compound & space group & case & functional & remark & result & measured \\
\hline
AuBi2 & Fm-3m & - & GGA-PBE & doubtful & density of states N(E) averaged over approximately E$_{F}$ ± 0.2 eV 0.271 states/eV per atom & - \\
CsZrBr3 & P63/mmc & - & WC & - & density of states N(E) averaged over approximately E$_{F}$ ± 0.2 eV 0.515 states/eV per atom & - \\
ScSbSTe$_{2}$ & R3m & atomically thin sheet, thickness of 2 layers & PBE+D3(BJ) & doubtful & density of states N(E) averaged over approximately E$_{F}$ ± 0.2 eV 0.249 states/eV per atom & - \\
Ag$_{3}$Pd & I4/mmm & - & r²SCAN & - & density of states N(E) averaged over approximately E$_{F}$ ± 0.2 eV 0.262 states/eV per atom; avg. Fermi velocity v$_{F}$ 11.08 10⁵ m/s & - \\
orthorhombic nickel monogermanide & Pnma & (100) slab, 7.9 Å thick layer & GGA-PBEsol & - & density of states N(E) averaged over approximately E$_{F}$ ± 0.2 eV 0.560 states/eV per atom & - \\
PdNiGeSi & P21/m & (001) surface, 12.0 Å film & r2SCAN+rVV10 & - & density of states N(E) averaged over approximately E$_{F}$ ± 0.2 eV 0.360 states/eV per atom & - \\
Ni$_{3}$Co & P6$_{3}$/mmc & - & GGA-PBEsol & - & density of states N(E) averaged over approximately E$_{F}$ ± 0.2 eV 1.530 states/eV per atom; spin polarization P close to the Fermi level -78.68 %; highest spin moment of any atom 1.745 Bohr magnetons & Ni3Co (alloy, Fm-3m): ordered moment 1.9 μB (for Co, neutron diffuse scattering) \\
TaSi3C4 & P3m1 & (11-20) surface, 7.8 Å film & GGA-PBE & - & density of states N(E) averaged over approximately E$_{F}$ ± 0.2 eV 0.166 states/eV per atom & - \\
Tl$_{3}$Th & - & thin (111)-oriented layer, ~11 Å thick & DFT-LDA & doubtful & density of states N(E) averaged over approximately E$_{F}$ ± 0.2 eV 0.448 states/eV per atom & - \\
TaHfC$_{2}$ & P4/mmm & (110) slab, 9.0 Å thick layer & GGA-PBEsol & - & density of states N(E) averaged over approximately E$_{F}$ ± 0.2 eV 0.219 states/eV per atom & - \\
rock-salt gadolinium monosulfide & - & - & PBE+D4+U & not the ground state & density of states N(E) averaged over approximately E$_{F}$ ± 0.2 eV 0.423 states/eV per atom; avg. Fermi velocity v$_{F}$ 9.241 10⁵ m/s; spin polarization P close to the Fermi level 3.04 %; highest spin moment of any atom 6.881 Bohr magnetons & - \\
TaTiGe$_{2}$Si$_{2}$ & F222 & (110) slab, 6.3 Å thick layer & r²SCAN & - & density of states N(E) averaged over approximately E$_{F}$ ± 0.2 eV 0.469 states/eV per atom & - \\
WMo3 & Cmme & - & GGA-PBE & - & density of states N(E) averaged over approximately E$_{F}$ ± 0.2 eV 0.614 states/eV per atom & - \\
Bh PtCo & P-6m2 & (11-20) slab, 8.0 Å thick layer & GGA-PBE & - & density of states N(E) averaged over approximately E$_{F}$ ± 0.2 eV 1.302 states/eV per atom; spin polarization P close to the Fermi level -75.83 %; highest spin moment of any atom 2.068 Bohr magnetons & - \\
indium metal & - & thin (0001)-oriented layer, ~14 Å thick & DFT-LDA & - & density of states N(E) averaged over approximately E$_{F}$ ± 0.2 eV 0.593 states/eV per atom & - \\
NiAl$_{2}$ & P-3m1 & (11-20) slab, 9.7 Å thick layer & WC & doubtful: the k-mesh, or the interpolation on it, may be too coarse & density of states N(E) averaged over approximately E$_{F}$ ± 0.2 eV 0.559 states/eV per atom & - \\
Ta$_{2}$TiN$_{3}$ & I4/mmm & - & GGA-PBEsol & - & density of states N(E) averaged over approximately E$_{F}$ ± 0.2 eV 0.426 states/eV per atom & - \\
1T-PtSe2 & P-3m1 & sheet, 3 layers & rev-vdW-DF2 & doubtful & density of states N(E) averaged over approximately E$_{F}$ ± 0.2 eV 0.165 states/eV per atom & - \\
CoFe$_{2}$Mn$_{2}$ & C2/m & (110) slab, 11.1 Å thick layer & WC & - & density of states N(E) averaged over approximately E$_{F}$ ± 0.2 eV 1.336 states/eV per atom; spin polarization P close to the Fermi level 15.40 %; highest spin moment of any atom 2.748 Bohr magnetons & - \\
Ru$_{2}$VTa & P4/mmm & (110) slab, 6.2 Å thick layer & rSCAN & - & density of states N(E) averaged over approximately E$_{F}$ ± 0.2 eV 0.953 states/eV per atom & - \\
TiHfCN & R3m & - & GGA-PBE & - & density of states N(E) averaged over approximately E$_{F}$ ± 0.2 eV 0.293 states/eV per atom; avg. Fermi velocity v$_{F}$ 6.759 10⁵ m/s & - \\
LaAlGe & I41md & - & r²SCAN & doubtful & density of states N(E) averaged over approximately E$_{F}$ ± 0.2 eV 0.135 states/eV per atom & - \\
Hf$_{3}$Ge$_{2}$ & P4/mbm & (100) slab, 3.6 Å thick layer & GGA-PBE & - & density of states N(E) averaged over approximately E$_{F}$ ± 0.2 eV 1.430 states/eV per atom & - \\
WNbSi$_{4}$ & C2/m & (100) slab, 12.0 Å thick layer & r²SCAN & - & density of states N(E) averaged over approximately E$_{F}$ ± 0.2 eV 0.457 states/eV per atom & - \\